Calculated properties

Q: What does PBEsol give for Y3AuZn2AlGa2 [Amm2]?
A: The volume is 19.5 Å3/atom.

Q: What does r2SCAN+D3(BJ) give for orthorhombic Ca2PN3 [Cmce]?
A: The volume is 12.3 Å3/atom.

Q: What does r2SCAN+rVV10 give for Sn2S3 [P21/m]?
A: The volume is 24.2 Å3/atom.
In the lab, Sn2S3 (Pnma) shows a volume of 23.28 Å³/atom (diffraction).

Task: estimate the PBEsol result for tetragonal yttrium hafnium nitride (Y4HfN5) [I4/m].
Answer: volume 13.6 Å3/atom

Q: What does HSE06 give for LiSbO3 [R-3c]?
A: The volume is 10.3 Å3/atom.
As measured, LiSbO3 (Pnna) has a volume of 10.78 Å³/atom (diffraction).

Task: estimate the r2SCAN+D4 result for Au3Al2 [Pnma].
Answer: volume 17.5 Å3/atom

Q: What does WC give for NbSe [P-6m2]?
A: The volume is 17.9 Å3/atom.

Task: estimate the r2SCAN result for tetragonal sodium cadmium tin sulfide (Na2CdSnS4) [I-4].
Answer: volume 26.7 Å3/atom

Task: estimate the MACE-MPA-0+D3(BJ) (machine-learned potential) result for K4Si2AsP3 [Cm].
Answer: volume 26.7 Å3/atom

Q: What does HSE06 give for monoclinic Zn5S2SeTe2 [Cm]?
A: The volume is 23.9 Å3/atom.

Q: What does HSE06 give for Ge2TiSiO8 [Pmmm]?
A: The volume is 9.2 Å3/atom.

Task: estimate the r2SCAN result for tetragonal NbN (niobium(III) nitride) [I4_1md].
Answer: volume 10.9 Å3/atom
As measured, NbN (Fm-3m) has a volume of 10.50 Å³/atom (diffraction).